First-principles data

| Formula | Symmetry | Case | Functional | Mean atomic volume [Å³ per atom] | observed |
|---|---|---|---|---|---|
| Sc6Hf3C8 | P-31m | - | r²SCAN | 13.6 | - |
| KSbTe3O12·H2O | P1 | - | r²SCAN | 12.9 | - |
| Hf2Co3Al | R-3m | - | r²SCAN | 14.2 | - |
| V2B5 | P6/mmm | nonmagnetic calculation | r²SCAN | 7.7 | - |
| BaMgGa2 | I41/amd | - | r2SCAN+rVV10 | 30.9 | - |
| InGa2AlO6 | Pbcn | - | r²SCAN | 10.9 | - |
| CsHTe | Pnna | - | HSE | 34.9 | - |
| gallium(II) sulfide (GaS) | C2/m | - | r²SCAN | 23.0 | GaS (P63/mmc): volume 21.57 Å³/atom (diffraction) |
| K2La2S3 | R-3m | - | r2SCAN+rVV10 | 32.6 | - |
| MnCH3PO3·H2O | Pmn21 | - | r2SCAN+U+rVV10 | 10.0 | - |
| LiBaSr2CuSc2O5Te2 | I-4m2 | - | r²SCAN | 17.8 | - |
| Ba9PbBi16O34 | P1 | - | r²SCAN | 19.2 | - |
| KNiZnGa4 | P4/mmm | - | r²SCAN | 19.9 | - |
| Ni4Cu4Bi3Sb | Fm-3m | - | r²SCAN | 16.6 | - |
| CsMg2(BF4)5 | P-1 | - | r²SCAN | 15.8 | - |
| LiAlC | F-43m | - | PBE0 | 9.7 | - |